Computed values

[mBEEF] Ba2CuFeO3S (P4/nmm, No. 129), (100) biaxial strain, ε = -3.6%: average DOS within approximately ±0.4 eV of the Fermi level = 0.136 states/eV per atom, degree of spin polarisation around EF = -31.63 %, maximum atom-resolved spin moment = 4.016 Bohr magnetons
[PET-OMat-S (machine-learned potential)] TaCr4Al3 (P4/mmm): lowest zone-centre optic mode frequency (negative when imaginary) = 94.41 cm^-1
[PET-OMat-S (machine-learned potential)] Rh4AuMg3 (P4/mmm): incompressibility = 131 GPa
[r2SCAN meta-GGA] Au2In3Sn2 (I4mm, No. 107) (remark: doubtful: it includes the strain energy of another functional's geometry): E_form = -0.01 eV atom⁻¹
[DFT (PBEsol)] Sr3Cu2Fe2O5S2 (I4/mmm, No. 139), (001) biaxial strain, ε = +1%: volume per atom = 13.9 Å3/atom
[HSE06 hybrid DFT] La2YScO6 (P-6m2, No. 187), -3% [0001] uniaxial strain: average lateral strain = 0.598 %
[PET-MAD-S 1.6 (machine-learned potential)] Ga2B2P3Sb (R3m, No. 160) (remark: without LO-TO splitting): highest phonon wavenumber at q = 0 (without LO–TO splitting) = 747 cm^-1
[DFT-LDA] SnPtO4 (P2/m, No. 10): calculated VBM–CBM gap = 0.44 eV
[HSE06+D3(BJ)] C10H8Br2Cl2Sb2Pt (P-1, No. 2): volume per atom = 14.2 Å3/atom
[r2SCAN meta-GGA] CrRhAs (P-62m, No. 189), up-up-down spin configuration: average DOS within approximately ±0.2 eV of the Fermi level = 0.494 states/eV per atom, degree of spin polarisation around EF = -5.14 %, maximum atom-resolved spin moment = 3.354 Bohr magnetons, relative energy (ferromagnetic start = 0) = 37.36 meV per Cr atom; vs experiment: CrRhAs (P-62m): ordered moment 2.21 μB (for Cr, 3.5 K, neutron powder diffraction)
[TPSS] ordered CdAlSi0.5Ge0.5O4F (C2, No. 5) (remark: doubtful: it includes the strain energy of another functional's geometry): E_form = -2.41 eV atom⁻¹
[r²SCAN+D3(BJ)] C13H16Ru (P-1, No. 2), at a pressure of 4 GPa (remark: without LO-TO splitting): highest phonon wavenumber at q = 0 (without LO–TO splitting) = 3249 cm^-1
[r2SCAN meta-GGA] Fe5Co2Ni (F222, No. 22): magnetic moment per atom = 2.24 μ_B/atom
[DFT (PBEsol)] ordered Cs2Na0.5Li0.5BP2 (Cm, No. 8): effective mass of electrons = 0.51 m_e
[DFT-LDA] red lead (Pb3O4) (Pbam, No. 55), at a pressure of 6 GPa: hole effective mass (harmonic mean over directions) = 0.346 m_e
[DFT (PBEsol)] Cd4Cu2S5O (C2/m, No. 12): shortest bond length from S to its first coordination sphere = 2.270 Å, maximum first-shell bond length around sulfur = 2.294 Å
[HSE06 hybrid DFT] TiCrN (P4/nmm): E_form = -0.87 eV atom⁻¹
[r²SCAN+rVV10] ordered CrSeCl0.5I0.5 (Pmm2, No. 25), (001) biaxial strain, ε = +1%: volume per atom = 24.6 Å3/atom
[rMS-RPBEl] ordered Hf0.5Zr0.5SeTe (P-3m1, No. 164) (remark: doubtful: it includes the strain energy of another functional's geometry): E_form = -1.06 eV atom⁻¹
[PET-OMat-S (machine-learned potential)] Co2AuSn4 (R-3m, No. 166): incompressibility = 93 GPa
[HSE06 hybrid DFT] beta-lithium orthotantalate, -1% [001] uniaxial strain: calculated VBM–CBM gap = 6.24 eV; vs experiment: unstrained Li3TaO4 (C2/c): smallest direct gap 4.85 eV (diffuse reflectance)
[HSE06+D3(BJ)] C7H5Br2NO2 (P-1, No. 2), -3% uniaxial deformation along [001], cell otherwise fixed: calculated Eg (direct) = 3.734 eV, hole effective mass (harmonic mean over directions) = 2.387 m_e
[r2SCAN meta-GGA] La3Ni2N6 (I4/mmm, No. 139): a-axis lattice constant = 3.810 Å, unit-cell parameter c = 20.18 Å, theoretical density = 7.005 g/cc, average nearest-neighbor distance ⟨dNN⟩ = 2.063 Å, shortest bond length from La to its first coordination sphere = 2.461 Å, maximum first-shell bond length around lanthanum = 2.713 Å
[vdW-DF3-opt1] LiMgPdPb (F-43m, No. 216): E_form = -0.45 eV atom⁻¹